DFT-r2SCAN predicts that dialuminum trisulfide (Cc) has a κ_lat along the a axis at 300 K from the phonon Boltzmann equation in r2SCAN of 10.23 W/mK, a lattice thermal conductivity along the b axis at 300 K (BTE, r2SCAN) of 8.22 W/mK, a c-axis lattice thermal conductivity at 300 K from the Boltzmann transport equation with r2SCAN of 13.08 W/mK, a mean free path above which phonons carry half of the heat at 300 K (Boltzmann transport, r²SCAN) of 83.1 nm, an average LTC at 300 K excluding isotope scattering, from r2SCAN Boltzmann transport calculations of 10.03 W/mK and a r2SCAN BTE 4ph share of heat-carrying phonon scattering at T = 300 K of 11.7 %.

r²SCAN+rVV10 predicts that ordered RbNaSnSbBr0.5Cl0.5 (P-3m1) has a κ_lat along the a axis at 300 K from the phonon Boltzmann equation in r2SCAN of 1.35 W/mK, a lattice thermal conductivity along the b axis at 300 K (BTE, r2SCAN) of 1.35 W/mK, a c-axis lattice thermal conductivity at 300 K from the Boltzmann transport equation with r2SCAN of 0.84 W/mK, a mean free path above which phonons carry half of the heat at 300 K (Boltzmann transport, r²SCAN) of 11.8 nm, an average LTC at 300 K excluding isotope scattering, from r2SCAN Boltzmann transport calculations of 1.19 W/mK and a r2SCAN BTE 4ph share of heat-carrying phonon scattering at T = 300 K of 13.2 %.

DFT-r2SCAN gives RaTaNbSe4 (Pm) (remark: without scattering by electrons) a κ_lat along the a axis at 300 K from the phonon Boltzmann equation in r2SCAN of 1.28 W/mK, a lattice thermal conductivity along the b axis at 300 K (BTE, r2SCAN) of 1.36 W/mK, a c-axis lattice thermal conductivity at 300 K from the Boltzmann transport equation with r2SCAN of 0.68 W/mK, an average LTC at 300 K excluding isotope scattering, from r2SCAN Boltzmann transport calculations of 1.10 W/mK and a lattice thermal conductivity along the most conductive direction at 300 K (BTE, r2SCAN) of 1.36 W/mK.

DFT-r2SCAN gives ordered Zr0.5Ti0.5RuRhAl (I-42d) (remark: without scattering by electrons) a κ_lat along the a axis at 300 K from the phonon Boltzmann equation in r2SCAN of 18.38 W/mK, a lattice thermal conductivity along the b axis at 300 K (BTE, r2SCAN) of 18.38 W/mK, a c-axis lattice thermal conductivity at 300 K from the Boltzmann transport equation with r2SCAN of 16.44 W/mK, an average LTC at 300 K excluding isotope scattering, from r2SCAN Boltzmann transport calculations of 18.71 W/mK and a lattice thermal conductivity along the most conductive direction at 300 K (BTE, r2SCAN) of 18.38 W/mK.

r²SCAN+D4 predicts that Ge2SiAs (R-3m) has a κ_lat along the a axis at 300 K from the phonon Boltzmann equation in r2SCAN of 37.29 W/mK, a lattice thermal conductivity along the b axis at 300 K (BTE, r2SCAN) of 37.29 W/mK, a c-axis lattice thermal conductivity at 300 K from the Boltzmann transport equation with r2SCAN of 3.81 W/mK, a r2SCAN BTE 4ph share of heat-carrying phonon scattering at T = 300 K of 5.8 %, a mean free path above which phonons carry half of the heat at 300 K (Boltzmann transport, r²SCAN) of 96.4 nm and an average LTC at 300 K excluding isotope scattering, from r2SCAN Boltzmann transport calculations of 29.47 W/mK.

DFT-r2SCAN gives ordered Mg0.125Zn0.875O (Cm) a κ_lat along the a axis at 300 K from the phonon Boltzmann equation in r2SCAN of 28.12 W/mK, a lattice thermal conductivity along the b axis at 300 K (BTE, r2SCAN) of 26.08 W/mK, a c-axis lattice thermal conductivity at 300 K from the Boltzmann transport equation with r2SCAN of 28.19 W/mK, a mean free path above which phonons carry half of the heat at 300 K (Boltzmann transport, r²SCAN) of 157.1 nm, an average LTC at 300 K excluding isotope scattering, from r2SCAN Boltzmann transport calculations of 29.24 W/mK and a r2SCAN BTE 4ph share of heat-carrying phonon scattering at T = 300 K of 9.5 %.

DFT-r2SCAN predicts that tetragonal lead(II) titanate has a κ_lat along the a axis at 300 K from the phonon Boltzmann equation in r2SCAN of 6.66 W/mK, a lattice thermal conductivity along the b axis at 300 K (BTE, r2SCAN) of 6.66 W/mK, a c-axis lattice thermal conductivity at 300 K from the Boltzmann transport equation with r2SCAN of 3.69 W/mK, a mean free path above which phonons carry half of the heat at 300 K (Boltzmann transport, r²SCAN) of 24.0 nm, an average LTC at 300 K excluding isotope scattering, from r2SCAN Boltzmann transport calculations of 5.69 W/mK and a r2SCAN BTE 4ph share of heat-carrying phonon scattering at T = 300 K of 14.0 %. As measured, it has a thermal conductivity of 5.03 W/(m K) (300 K) and a thermal conductivity of 2 W/(m K) (single crystal).

DFT-r2SCAN predicts that ZnIn2SnP4 (I-42m) has a κ_lat along the a axis at 300 K from the phonon Boltzmann equation in r2SCAN of 38.14 W/mK, a lattice thermal conductivity along the b axis at 300 K (BTE, r2SCAN) of 38.14 W/mK, a c-axis lattice thermal conductivity at 300 K from the Boltzmann transport equation with r2SCAN of 38.65 W/mK, a mean free path above which phonons carry half of the heat at 300 K (Boltzmann transport, r²SCAN) of 436.6 nm, an average LTC at 300 K excluding isotope scattering, from r2SCAN Boltzmann transport calculations of 40.74 W/mK and a r2SCAN BTE 4ph share of heat-carrying phonon scattering at T = 300 K of 19.6 %.

DFT-r2SCAN predicts that trimagnesium dibismuthide (P4_2/nmc) has a κ_lat along the a axis at 300 K from the phonon Boltzmann equation in r2SCAN of 1.71 W/mK, a lattice thermal conductivity along the b axis at 300 K (BTE, r2SCAN) of 1.71 W/mK, a c-axis lattice thermal conductivity at 300 K from the Boltzmann transport equation with r2SCAN of 1.15 W/mK, a mean free path above which phonons carry half of the heat at 300 K (Boltzmann transport, r²SCAN) of 34.4 nm, an average LTC at 300 K excluding isotope scattering, from r2SCAN Boltzmann transport calculations of 1.53 W/mK and a r2SCAN BTE 4ph share of heat-carrying phonon scattering at T = 300 K of 14.8 %. In experiments on Mg3Bi2 (P-3m1), the thermal conductivity is 1.59 W/(m K) (in the basal plane, 295 K, less the electrons' part, PPMS thermal transport).

DFT-r2SCAN gives magnesium cobaltite (Pnma) a κ_lat along the a axis at 300 K from the phonon Boltzmann equation in r2SCAN of 6.70 W/mK, a lattice thermal conductivity along the b axis at 300 K (BTE, r2SCAN) of 26.05 W/mK, a c-axis lattice thermal conductivity at 300 K from the Boltzmann transport equation with r2SCAN of 9.54 W/mK, a mean free path above which phonons carry half of the heat at 300 K (Boltzmann transport, r²SCAN) of 23.5 nm, an average LTC at 300 K excluding isotope scattering, from r2SCAN Boltzmann transport calculations of 14.28 W/mK and a r2SCAN BTE 4ph share of heat-carrying phonon scattering at T = 300 K of 9.1 %.

DFT-r2SCAN gives calcium indium oxide (Fd-3m) a κ_lat along the a axis at 300 K from the phonon Boltzmann equation in r2SCAN of 14.71 W/mK, a lattice thermal conductivity along the b axis at 300 K (BTE, r2SCAN) of 14.71 W/mK, a c-axis lattice thermal conductivity at 300 K from the Boltzmann transport equation with r2SCAN of 14.71 W/mK, a mean free path above which phonons carry half of the heat at 300 K (Boltzmann transport, r²SCAN) of 145.3 nm, an average LTC at 300 K excluding isotope scattering, from r2SCAN Boltzmann transport calculations of 14.77 W/mK and a four-phonon contribution to the total scattering rate of heat-carrying phonons at 300 K (r2SCAN) of 3 %.

r²SCAN+rVV10 gives beryllium selenate (P3_121) a κ_lat along the a axis at 300 K from the phonon Boltzmann equation in r2SCAN of 5.33 W/mK, a lattice thermal conductivity along the b axis at 300 K (BTE, r2SCAN) of 5.33 W/mK, a c-axis lattice thermal conductivity at 300 K from the Boltzmann transport equation with r2SCAN of 9.91 W/mK, a mean free path above which phonons carry half of the heat at 300 K (Boltzmann transport, r²SCAN) of 51.3 nm, an average LTC at 300 K excluding isotope scattering, from r2SCAN Boltzmann transport calculations of 6.91 W/mK and a r2SCAN BTE 4ph share of heat-carrying phonon scattering at T = 300 K of 16.0 %.

DFT-r2SCAN predicts that NaCaTi2W2Co4GeAs5 (Pm) has a κ_lat along the a axis at 300 K from the phonon Boltzmann equation in r2SCAN of 10.14 W/mK, a lattice thermal conductivity along the b axis at 300 K (BTE, r2SCAN) of 11.04 W/mK, a c-axis lattice thermal conductivity at 300 K from the Boltzmann transport equation with r2SCAN of 2.33 W/mK, a mean free path above which phonons carry half of the heat at 300 K (Boltzmann transport, r²SCAN) of 38.9 nm, an average LTC at 300 K excluding isotope scattering, from r2SCAN Boltzmann transport calculations of 7.90 W/mK and a r2SCAN BTE 4ph share of heat-carrying phonon scattering at T = 300 K of 3.7 %.

DFT-r2SCAN gives Zr3WN6 (Cmc2_1) a κ_lat along the a axis at 300 K from the phonon Boltzmann equation in r2SCAN of 7.06 W/mK, a lattice thermal conductivity along the b axis at 300 K (BTE, r2SCAN) of 4.63 W/mK, a c-axis lattice thermal conductivity at 300 K from the Boltzmann transport equation with r2SCAN of 7.74 W/mK, a mean free path above which phonons carry half of the heat at 300 K (Boltzmann transport, r²SCAN) of 45.2 nm, an average LTC at 300 K excluding isotope scattering, from r2SCAN Boltzmann transport calculations of 6.52 W/mK and a r2SCAN BTE 4ph share of heat-carrying phonon scattering at T = 300 K of 2.9 %.

DFT-r2SCAN predicts that VW6O12 (P1) (remark: without scattering by spins) has a κ_lat along the a axis at 300 K from the phonon Boltzmann equation in r2SCAN of 10.55 W/mK, a lattice thermal conductivity along the b axis at 300 K (BTE, r2SCAN) of 9.86 W/mK, a c-axis lattice thermal conductivity at 300 K from the Boltzmann transport equation with r2SCAN of 9.09 W/mK, an average LTC at 300 K excluding isotope scattering, from r2SCAN Boltzmann transport calculations of 9.09 W/mK and a lattice thermal conductivity along the most conductive direction at 300 K (BTE, r2SCAN) of 11.70 W/mK.

DFT-r2SCAN gives K2NaNi3H9 (R-3m) (remark: without scattering by spins) a κ_lat along the a axis at 300 K from the phonon Boltzmann equation in r2SCAN of 6.51 W/mK, a lattice thermal conductivity along the b axis at 300 K (BTE, r2SCAN) of 6.51 W/mK, a c-axis lattice thermal conductivity at 300 K from the Boltzmann transport equation with r2SCAN of 12.15 W/mK, an average LTC at 300 K excluding isotope scattering, from r2SCAN Boltzmann transport calculations of 8.70 W/mK and a lattice thermal conductivity along the most conductive direction at 300 K (BTE, r2SCAN) of 12.15 W/mK.